PuPt3 [P4/mmm, No. 123]
functional: DFT (LDA)
remark: not the ground state
density of states within about 0.4 eV of the Fermi level: 2.323 states/eV per atom
largest spin moment on one atom: 4.416 μB

Mg2CoO3 [Immm, No. 71]
functional: DFT-PBEsol
remark: not the ground state
energy of formation: -2.06 eV/atom

LiRuNiGa [F-43m, No. 216]
functional: DFT-r2SCAN
energy of formation: -0.15 eV/atom

TaWMo2S8 [P3m1]
functional: HSE06+D3(BJ)
volume: 17.1 Å³/atom

Ni3Fe [Pmmn, No. 59], -3% biaxial strain in the (001) plane
functional: EAM (force field)
volume: 10.8 Å³/atom
experiment: unstrained Ni3Fe (Pm-3m): volume = 11.14 Å³/atom (diffraction)

SrPdAl2 [P21/m, No. 11]
functional: DFT-PBEsol
remark: doubtful: it relaxed to a cell whose proportions differ from the given one's by over 8%
bulk modulus: 57 GPa

CoBi2O6 [P-31m, No. 162]
functional: WC
remark: doubtful: it includes the strain energy of another functional's geometry
energy of formation: -0.71 eV/atom

Hf2Zr2NbN5 [R-3m, No. 166], on the lattice of Hf2Ti2NbN5
functional: HISS
calculated band gap: 0.00 eV